Calculated properties

With r2SCAN+D3(BJ)-ATM, we obtain for Re2Ta2S5Te3 (Cm) (remark: doubtful: it includes the strain energy of another functional's geometry) a ΔE_f of -0.70 eV per atom.
Experiment gives Ru2P (Pnma) a volume of 13.09 Å³/atom (diffraction). Calculations on Ru2P (Fm-3m) with LDA yield an average volume per atom of 13.6 A^3/atom.